Computed values

MACE-MPA-0 (machine-learned potential) predicts that Mg2ZnCdO4 in I-4 has an atomic volume of 13.3 Å3/atom. GFN1-xTB (tight binding) predicts that Al3PAs2 in Imm2 (+1.5% biaxial strain in the (001) plane) has an atomic volume of 21.8 Å3/atom. PET-OMAD-S (machine-learned potential) predicts that tetragonal LiMgLaPd2 in I-4m2, No. 119 (uniaxial [100] strain of -0.8%) has an atomic volume of 20.1 Å3/atom. r2SCAN+SOC predicts that hexagonal Hf2GaC in P6_3/mmc, No. 194 has an atomic volume of 16.2 Å3/atom. N12 gives rhombohedral In5N2P2Sb in R3m, No. 160 an atomic volume of 22.5 Å3/atom. GGA-PBEsol gives tetragonal BaYSe2F in P4/mmm, No. 123 an atomic volume of 26.4 Å3/atom. r²SCAN predicts that tetragonal Ga2CS in I-42d, No. 122 (-2.4% biaxial strain parallel to (100)) (remark: doubtful: two programs disagree under PBEsol) has an atomic volume of 15.3 Å3/atom. CHGNet 0.3.0 (machine-learned potential) gives orthorhombic W2AuPd3 in Pmm2, No. 25 (uniaxial [001] strain of +1.6%) an atomic volume of 15.8 Å3/atom. r2SCAN+rVV10 gives tetragonal Ba4PbTeSe4 in I4/m, No. 87 an atomic volume of 35.9 Å3/atom. r2SCAN+rVV10 gives monoclinic SnGe3S4 in Pm, No. 6 an atomic volume of 21.9 Å3/atom. HSE12s gives Gd3ZrO in P-4m2 an atomic volume of 24.1 Å3/atom. GGA-PBEsol predicts that zinc-blende GaAs in F-43m, No. 216 (+2% biaxial strain parallel to (110)) has an atomic volume of 23.4 Å3/atom. In experiments on unstrained GaAs (F-43m), the volume is 22.59 Å³/atom (diffraction). GGA-PBEsol gives monoclinic Ga2Al3Sb5 in C2, No. 5 an atomic volume of 29.0 Å3/atom. MACE-MPA-0 (machine-learned potential) gives HfZrB2 in Amm2 an atomic volume of 13.1 Å3/atom. HISS gives cubic Pd3Zn in Pm-3m, No. 221 an atomic volume of 14.6 Å3/atom. r²SCAN predicts that monoclinic SrCuAl2Si in C2, No. 5 has an atomic volume of 19.4 Å3/atom. PET-OMat-S (machine-learned potential) gives BaZnInSn in R3m an atomic volume of 31.0 Å3/atom. AM05 gives hexagonal Sc3Pt2Sn3 in P-62m, No. 189 an atomic volume of 19.9 Å3/atom. r²SCAN gives rhombohedral In3Ga2P4Sb in R3m, No. 160 (+1.6% biaxial strain parallel to (0001)) an atomic volume of 25.8 Å3/atom. r²SCAN predicts that α-NaFeO2-type SrHfN2 in R-3m (+2% biaxial strain in the (0001) plane) has an atomic volume of 14.7 Å3/atom. GGA-PBEsol gives Ti3InN in Pm-3m an atomic volume of 14.3 Å3/atom. PET-OMAD-S (machine-learned potential) gives orthorhombic GaBNP in Pmc2_1, No. 26 an atomic volume of 11.7 Å3/atom. GGA-PBEsol gives rhombohedral CdIn2SiO6 in R-3, No. 148 an atomic volume of 11.4 Å3/atom. WC gives cubic NaMgSb in F-43m, No. 216 an atomic volume of 27.8 Å3/atom. As measured, NaMgSb (P4/nmm) has a volume of 27.57 Å³/atom (diffraction). GGA-PBEsol predicts that tetragonal La2PSb in P4/mmm, No. 123 has an atomic volume of 30.3 Å3/atom. GGA-PBEsol gives AgCd2GaTe4 in I-42m (-0.5% biaxial strain in the (001) plane) an atomic volume of 31.8 Å3/atom. HSE06+D3(BJ) gives rhombohedral Bi4Se2S in R-3m, No. 166 an atomic volume of 28.0 Å3/atom. HSE06 predicts that tetragonal Ca3In2O6 in I4/mmm, No. 139 has an atomic volume of 14.5 Å3/atom. HSE06 gives cubic HfMnRuRh in F-43m, No. 216 an atomic volume of 15.6 Å3/atom. vdW-DF-C09 predicts that half-Heusler ScPdSb in F-43m (+0.5% biaxial strain in the (001) plane) has an atomic volume of 21.1 Å3/atom. HSE06 predicts that rhombohedral LaAg3AuIn in R3m, No. 160 has an atomic volume of 21.3 Å3/atom. BEEF-vdW predicts that Hf3CB2 in I4/mmm has an atomic volume of 13.5 Å3/atom.